{"compound": "La3Mo2WN6", "space_group": "C2/m", "method": "SOGGA", "density of states N(E) averaged over approximately E_F ± 0.4 eV [states/eV per atom]": 0.334, "excess enthalpy over a mechanical mixture of P4/mmm LaMoN2 and P4/mmm LaWN2 [meV per atom]": -2.846}
{"compound": "RbGeVCl6", "space_group": "P312", "method": "DFT (PBEsol)", "isotropic shear modulus μ (Hill approximation) [GPa]": 6.95, "modulus of elasticity (Hill average) [GPa]": 18.42, "c11 [GPa]": 36.00, "c12 [GPa]": 20.40, "c13 [GPa]": 10.87, "c33 [GPa]": 17.73}
{"compound": "Sc4Cu4Hf4AsS15", "space_group": "Pm", "method": "DFT (r2SCAN)", "calculated HOMO-LUMO energy gap ΔE_HL [eV]": 0.000}
{"compound": "BeCd3Te4 (100) surface", "space_group": "I-42m", "system": "6.3 Å film", "method": "hybrid DFT (HSE06)", "average nearest-neighbor distance [Å]": 2.532, "height difference between the highest and lowest nuclei in the film [Å]": 6.466, "shortest interatomic distance [Å]": 2.362}
{"compound": "In3Au4Sb3Bi2", "space_group": "Cm", "system": "neutral Au vacancy (next to 3 Bi and 5 Sb), 36-atom cell", "method": "DFT (r2SCAN)", "density of states N(E) averaged over approximately E_F ± 0.4 eV [states/eV per atom]": 0.381}
{"compound": "MoPd8", "space_group": "I4/mmm", "method": "DFT (PBEsol)", "density of states N(E) averaged over approximately E_F ± 0.2 eV [states/eV per atom]": 0.884, "isotropic shear modulus μ (Hill approximation) [GPa]": 78.77, "modulus of elasticity (Hill average) [GPa]": 210.9, "c11 [GPa]": 342.6, "c12 [GPa]": 126.6, "c13 [GPa]": 185.6}
{"compound": "Rb2HOCl (010) surface", "space_group": "P2_1/m", "system": "8.8 Å film", "method": "DFT (PBEsol)", "E_vac − E_VBM [eV]": 4.81}
{"compound": "low-cristobalite AlPO4 (110) surface", "space_group": "C222_1", "system": "10.2 Å film", "method": "DFT (PBEsol)", "E_vac − E_VBM [eV]": 8.16}
{"compound": "AgNCO", "space_group": "P2_1/m", "system": "Ni substituting for Ag, 1 in 8", "method": "optB88-vdW", "total spin magnetic moment of the cell [Bohr magnetons]": 1, "highest spin magnetic moment among all atomic sites [Bohr magnetons]": 0.908}
{"compound": "Ru3Ga2Al (010) surface", "space_group": "Cmmm", "system": "19.0 Å film", "method": "DFT (PBEsol)", "density of states N(E) averaged over approximately E_F ± 0.2 eV [states/eV per atom]": 0.956}
{"compound": "Ca2MgPt7P3", "space_group": "I-4m2", "system": "neutral Pt vacancy (site 4 of 4), 26-atom cell", "method": "optPBE-vdW", "density of states N(E) averaged over approximately E_F ± 0.4 eV [states/eV per atom]": 0.398}
{"compound": "MgAcReO6", "space_group": "P312", "method": "hybrid DFT (HSE06)", "calculated maximum gap around the Fermi energy [eV]": 3.163, "calculated HOMO-LUMO energy gap ΔE_HL [eV]": 3.163}
{"compound": "MnPtSe2S2", "space_group": "P2/m", "method": "SCAN+rVV10", "remark": "not the ground state", "V/N [Å^3/atom]": 20.3}
{"compound": "TiTa2NbC4", "space_group": "I-4m2", "method": "PET-OMat-S (machine-learned potential)", "V/N [Å^3/atom]": 11.1}
{"compound": "V4Mo5", "space_group": "I4/mmm", "system": "(110) surface, 19.4 Å film", "method": "r²SCAN+SOC", "remark": "doubtful: it includes the strain energy of another functional's geometry", "E_surf [J m⁻²]": 2.85}
{"compound": "LiMg3Rh4Zn4", "space_group": "Cm", "method": "HSE12+SOC", "density of states N(E) averaged over approximately E_F ± 0.4 eV [states/eV per atom]": 0.234}
{"compound": "MgZrRhNi", "space_group": "F-43m", "system": "neutral Rh-on-Zr antisite, 32-atom cell", "method": "DFT (r2SCAN)", "density of states N(E) averaged over approximately E_F ± 0.4 eV [states/eV per atom]": 0.646}
{"compound": "Co7Ge2Si2", "space_group": "P-6m2", "method": "PBEsol+DMFT", "largest long-lived d-shell local moment in the paramagnetic state [Bohr magnetons]": 0.589, "largest instantaneous d-shell moment m_inst [Bohr magnetons]": 1.530}
{"compound": "Ti6In2O", "space_group": "P-3m1", "method": "vdW-DF3-opt2", "density of states N(E) averaged over approximately E_F ± 0.2 eV [states/eV per atom]": 1.111}
{"compound": "ZrTa5Mo6 (001) surface", "space_group": "Immm", "system": "13.6 Å film", "method": "BLYP", "density of states N(E) averaged over approximately E_F ± 0.2 eV [states/eV per atom]": 0.923}
{"compound": "A15 V3Au", "system": "Li substituting for Au, 1 in 8", "method": "DFT (PBEsol)", "substitution energy E_sub [eV]": 1.82}
{"compound": "TiWRh3Co3", "space_group": "P-4m2", "system": "neutral antisite Rh on the Ti sublattice, 32-atom cell", "method": "BEEF-vdW", "density of states N(E) averaged over approximately E_F ± 0.4 eV [states/eV per atom]": 1.065}
{"compound": "LaRh2Zn3", "space_group": "P6/mmm", "system": "neutral antisite La on the Rh sublattice, 36-atom cell, from the pure elements", "method": "hybrid DFT (HSE06)", "remark": "doubtful: it includes the strain energy of another functional's geometry", "formation energy E_f [eV]": 2.80}
{"compound": "IrRhAl2 (110) surface", "space_group": "Fm-3m", "system": "4.2 Å film", "method": "r²SCAN+SOC", "E_surf [J m⁻²]": 2.26}
{"compound": "CaAg4ZnGa2", "space_group": "R-3m", "system": "(10-10) surface, 3.9 Å film", "method": "DFT (PBEsol)", "calculated bandgap energy [eV]": 0.00}
{"compound": "karrooite (MgTi2O5)", "space_group": "Cmcm", "system": "In substituting for Ti, 1 in 12", "method": "PET-OMat-S+D3(BJ) (machine-learned potential)", "substitution energy E_sub [eV]": 5.88}
{"compound": "CsYZnSe3", "space_group": "Cmcm", "system": "N substituting for Se (4-fold site), 1 in 18", "method": "hybrid DFT (HSE06)", "remark": "doubtful: the moment doesn't fit the electron count, so bands are partly filled on this k-mesh", "calculated maximum gap around the Fermi energy [eV]": 2.900, "calculated HOMO-LUMO energy gap ΔE_HL [eV]": 0.000, "total spin magnetic moment of the cell [Bohr magnetons]": 0.749, "highest spin magnetic moment among all atomic sites [Bohr magnetons]": 0.129, "expt.": "undoped CsYZnSe3 (Cmcm): band gap = 2.29 eV ((001) face, optical)"}
{"compound": "ScTiN", "space_group": "Pnma", "system": "neutral missing N atom, 24-atom cell, from the pure elements", "method": "r²SCAN+rVV10", "formation energy E_f [eV]": 4.96}
{"compound": "orthorhombic perovskite SrHfO3", "space_group": "Pnma", "system": "Ca substituting for Hf, 1 in 8", "method": "WC", "calculated maximum gap around the Fermi energy [eV]": 4.044, "calculated HOMO-LUMO energy gap ΔE_HL [eV]": 0.000, "expt.": "SrHfO3 (Pnma): band gap = 6.1 eV (film, spectroscopic ellipsometry)"}
{"compound": "Ba2CoB2O6", "space_group": "C2/m", "system": "(010) surface, 7.9 Å film", "method": "hybrid DFT (HSE06)", "remark": "not the ground state", "E_vac − E_VBM [eV]": 5.60}
{"compound": "ordered In0.25Ga0.5Al0.25As", "space_group": "I-4", "system": "neutral missing In atom, 40-atom cell, from the pure elements", "method": "r²SCAN+D3(BJ)", "formation energy E_f [eV]": 4.10}
{"compound": "SrPbBaBN3", "space_group": "I4/mmm", "method": "DFT (PBEsol)", "onset of the high-absorption region (α ≥ 10/μm) [eV]": 1.532, "reflectance at 589 nm [%]": 24.05, "n(589 nm)": 2.653, "imaginary refractive index (589 nm)": 0.793, "n(193 nm)": 1.844, "imaginary refractive index (193 nm)": 1.295}